Task: estimate the HSE result for SnGe6C in Cm.
Answer: formation energy 0.33 eV/atom

Task: estimate the N12 result for tetragonal Au-Ni-Sn compound AuNi<sub>2</sub>Sn in P4/mmm (remark: without LO-TO splitting).
Answer: highest zone-center phonon frequency 209 cm-1

Q: What does r2SCAN+SOC give for V6C3N in R3?
A: The density of states within about 0.2 eV of the Fermi level is 0.633 states/eV per atom.

Q: What does r²SCAN give for Ta2WMoAs4 in Amm2?
A: The volume is 16.7 Å³/atom.

Task: estimate the revPBE0 result for In3AlP4 in Amm2.
Answer: theoretical band gap 2.65 eV
Experimentally, In3AlP4 (alloy, P63mc) has a band gap of 2.05 eV (nanostructure, 300 K, cathodoluminescence).

Q: What does r2SCAN+SOC give for tetragonal Nb-Rh-Pt compound Nb<sub>3</sub>Rh<sub>2</sub>Pt in P4/mmm?
A: The formation energy is -0.53 eV/atom.

Q: What does HSE give for tetragonal YAlO<sub>2</sub>S in P4mm?
A: The theoretical band gap is 4.67 eV.

Task: estimate the HSE result for Hf3MnO in Pm-3m.
Answer: volume 17.1 Å³/atom

Q: What does GGA-PBEsol give for InGeTe2 in R-3m (+1% uniaxial strain along [1-100], other dimensions held)?
A: The lowest optical phonon at the zone centre (negative if imaginary) is 57.84 cm⁻¹.

Task: estimate the rev-vdW-DF2 result for cubic lithium vanadium telluride Li<sub>3</sub>VTe<sub>4</sub> in P-43m.
Answer: hole mass (harmonic mean over directions) 1.020 m_e, shear modulus (Hill average) 3.38 GPa, Young's modulus (Hill average) 9.07 GPa, elastic constant C11 22.51 GPa and elastic constant C12 3.25 GPa

Q: What does PET-MAD-S 1.6 (machine-learned potential) give for tetragonal Y-Zr-Rh-Pt compound YZr<sub>2</sub>Rh<sub>2</sub>Pt in I4/mmm?
A: The shear modulus (Hill average) is 29.80 GPa, the Young's modulus (Hill average) is 82.77 GPa, the highest zone-centre vibration of the computed cell is 188.9 cm⁻¹, the Poisson's ratio (Hill average) is 0.389, the longitudinal speed of sound in a polycrystal is 4.094 km/s and the transverse speed of sound in a polycrystal is 1.746 km/s.

Task: estimate the r²SCAN result for tetragonal Zr-Ta-Pt compound ZrTaPt in P4/nmm.
Answer: density of states within about 0.2 eV of the Fermi level 0.632 states/eV per atom

Task: estimate the DFT-LDA result for monoclinic InAl<sub>3</sub>N<sub>3</sub>As in Pm.
Answer: volume 13.8 Å³/atom

Q: What does GFN1-xTB (tight binding) give for rhombohedral Al<sub>4</sub>NAs<sub>2</sub>P in R3m?
A: The shear modulus (Hill average) is 29.16 GPa, the Young's modulus (Hill average) is 77.02 GPa, the elastic constant C11 is 120.0 GPa, the elastic constant C12 is 54.80 GPa, the elastic constant C13 is 41.50 GPa and the elastic constant C33 is 129.1 GPa.

Task: estimate the HSE06+D3(BJ) result for trigonal titanium vanadium tantalum sulfide TiVTaS<sub>6</sub> in P3m1.
Answer: volume 17.5 Å³/atom

Q: What does N12 give for orthorhombic cadmium mercury sulfide Cd<sub>2</sub>HgS<sub>3</sub> in Cmc2<sub>1</sub>?
A: The theoretical smallest direct gap is 0.886 eV.

Task: estimate the HISS result for Zr2MgIn in Pmmm.
Answer: volume 21.8 Å³/atom

Task: estimate the HSE result for tetragonal ordered MgS<sub>0.8</sub>Te<sub>0.2</sub> in I-4m2 (+2% (001) biaxial strain).
Answer: theoretical smallest direct gap 2.979 eV

Q: What does r²SCAN give for rhombohedral silver nickel telluride AgNiTe<sub>2</sub> in R-3m?
A: The phonon-limited resistivity at 300 K is 29.1 μΩ cm.

Q: What does r2SCAN+D3(BJ) give for RaSnF6 in R-3?
A: The volume is 15.2 Å³/atom.

Q: What does r²SCAN give for tetragonal lead tin selenide PbSnSe<sub>2</sub> in P4/mmm (-0.8% (001) biaxial strain)?
A: The strain normal to the (001) plane is 0.164 %.

Task: estimate the DFT-LDA result for orthorhombic silver telluride in P2<sub>1</sub>2<sub>1</sub>2<sub>1</sub>.
Answer: theoretical band gap 0.00 eV
When Ag2Te (α, monoclinic, P21/c) is measured, the band gap is 0.1 eV.

Q: What does r²SCAN give for tetragonal Ba<sub>2</sub>ZnTe<sub>2</sub>F<sub>2</sub> in P-4m2 (shear strain of +1.12% between the [001] and [100] directions) (remark: without LO-TO splitting)?
A: The highest zone-center phonon frequency is 259 cm-1.

Q: What does r²SCAN give for orthorhombic calcium silver gold phosphide Ca<sub>4</sub>AgAu<sub>3</sub>P<sub>4</sub> in Imm2?
A: The theoretical band gap is 0.00 eV.

Q: What does DFT-LDA give for hexagonal nickel indium germanide Ni<sub>3</sub>In<sub>2</sub>Ge in P6/mmm?
A: The density of states within about 0.2 eV of the Fermi level is 0.574 states/eV per atom.

Task: estimate the LAK result for cubic ordered Ga<sub>0.25</sub>Al<sub>0.75</sub>N in P-43m (-0.75% (001) biaxial strain).
Answer: energy relative to the unstrained cell 1.268 meV/atom and mean in-plane stress, positive in tension -2.373 GPa

Q: What does GGA-PBEsol give for tetragonal Cu-In compound Cu<sub>4</sub>In in I4/m?
A: The volume is 13.2 Å³/atom.

Task: estimate the r²SCAN result for Ba3Sr2CaF6 in C2/m.
Answer: mean distance from Ca to its 2 nearest neighbours 2.287 Å and mean distance from Sr to its 2 nearest neighbours 2.411 Å

Q: What does optB86b-vdW give for monoclinic ordered In<sub>0.5</sub>Ga<sub>0.5</sub>P<sub>0.5</sub>Sb<sub>0.5</sub> in P2<sub>1</sub>/m?
A: The theoretical band gap is 0.00 eV.

Q: What does TASK give for orthorhombic rubidium thallium iodide Rb<sub>2</sub>TlI<sub>3</sub> in Immm (+0.75% (001) biaxial strain)?
A: The theoretical smallest direct gap is 5.101 eV.

Q: What does GW (G0W0 from PBE) give for trigonal magnesium lead selenide MgPb<sub>2</sub>Se<sub>3</sub> in P-3m1 (+2.4% (0001) biaxial strain)?
A: The theoretical band gap is 0.71 eV.

Q: What does MACE-MPA-0 (machine-learned potential) give for In2Ga5Sb7 in R3m?
A: The bulk modulus is 46 GPa.